First-principles data

CdPt2Sr2 [Immm], (100) surface, 4.5 Å thin film
functional: DFT-PBE
remark: doubtful: it includes the strain energy of another functional's geometry
γ_surf: 0.63 J/m2

ZnMgO2 [R-3m], (11-20) surface, 4.6 Å thin film
functional: PBE0@PBE
theoretical smallest valence-to-conduction band gap at the same k-point: 2.639 eV
measured: ZnMgO2 (alloy, P63mc): band gap 4.5 eV (film)

tetragonal WSi2 [I4/mmm], (101) surface, 5.9 Å film
functional: DFT-PBE
theoretical band gap Eg: 0.00 eV
measured: WSi2 (hexagonal, P6222): band gap 0.4 eV (film, thermal gap from intrinsic region above 800 K, metastable phase, sheet resistivity vs temperature)

Pb4S2SeTe [R3m], neutral Te-on-S antisite defect (site 2 of 2), calculated in a cell of 32 atoms
functional: DFT-PBE
average nearest-neighbor outward relaxation at the defect site: 0.142 Å
largest displacement magnitude among host-lattice atoms: 0.179 Å

GeSi3O8 [C2], Ag replacing Si (site 2 of 2), 1/6 substitution
functional: DFT-PBEsol
remark: doubtful
substitution energy: 10.97 eV

IrAsI [P3m1]
functional: DFT-PBE
remark: doubtful: it includes the strain energy of another functional's geometry
formation energy from the elements: -0.02 eV/atom

Ta2O5 [Pbam], neutral O monovacancy (site 3 of 3), supercell of 28 atoms, under oxygen-rich conditions
functional: DFT-PBE
formation enthalpy: 6.15 eV

Zn3Ni3Ge2 [Pmm2]
functional: vdW-DF2
electronic DOS in a window of about ±0.4 eV centered on the Fermi energy: 0.423 states/eV per atom

Nb2Se3 [P21/m], (010) surface, 3.4 Å thin film
functional: DFT (LDA)
remark: doubtful: it includes the strain energy of another functional's geometry
γ_surf: 0.99 J/m2

Sn2Pt2S7Se [Cm], sheet, 1 layer
functional: HSE06@PBE
theoretical smallest valence-to-conduction band gap at the same k-point: 2.720 eV

MnKAs [P4/nmm], neutral As-on-Mn antisite defect, calculated in a cell of 24 atoms
functional: DFT-PBEsol
average nearest-neighbor outward relaxation at the defect site: 0.231 Å
largest displacement magnitude among host-lattice atoms: 0.231 Å

NiPtGe2 [Pmn21]
functional: DFT-PBEsol
electronic DOS in a window of about ±0.2 eV centered on the Fermi energy: 0.318 states/eV per atom